Computed values

- γ-Ge3N4 in Fd-3m: GLLB-SC calculated smallest direct gap 3.578 eV
- ceria (CeO2) in Fm-3m, +4.5% shear strain between [110] and [001]: DFT (PBEsol) calculated smallest direct gap 1.991 eV [expt.: unstrained CeO2 (cubic fluorite, Fm-3m): smallest direct gap 3.27 eV (powder, UV-vis absorption)]
- CaSnTi2O6 (calcium tin titanium oxide) in No. 99: LDA+U calculated smallest direct gap 2.920 eV
- Sn2GeSiO8 in P2/m, +4.5% biaxial strain in the (001) plane, other dimensions held: revPBE+D3(BJ) calculated smallest direct gap 0.236 eV
- Li6NBr3 in No. 225, at a pressure of 8 GPa: GW (G0W0 from PBE) calculated smallest direct gap 3.888 eV
- SnSiO4 in No. 12, biaxially strained by +1% in the (100) plane: r2SCAN meta-GGA calculated smallest direct gap 3.350 eV
- ZnSe in P4/nmm: r2SCAN+rVV10 calculated smallest direct gap 2.088 eV [expt.: ZnSe (F-43m): band gap 2.67 eV (300 K, direct)]
- Li2HfWO6 (lithium hafnium tungsten oxide) in No. 83: r2SCAN meta-GGA calculated smallest direct gap 2.637 eV